Computed values

Crystal & Symmetry & Case & Functional & Remark & Result & experiment \\
\hline
CdTm$_2$S$_4$ thiospinel & - & r2SCAN-optimized structure & r2SCAN's gap plus its shift to 300 K, by r2SCAN's harmonic phonons, and in part a learned potential's expansion of a structure that it relaxed and DFT didn't & 4f levels left out & calculated band gap 1.49 eV & band gap = 2.4 eV (spinel) \\
MoNa$_3$O$_4$Cl & P4/nmm & - & MS2 & - & volume 16.4 Å³/atom & volume = 16.66 Å³/atom (296 K, diffraction) \\
trogtalite (CoSe$_2$) & - & - & revTPSS & - & volume 16.1 Å³/atom & volume = 16.76 Å³/atom (diffraction) \\
Sr2CaWO6 & P21/c & - & HSE06+D3 & - & formation energy -2.95 eV/atom & - \\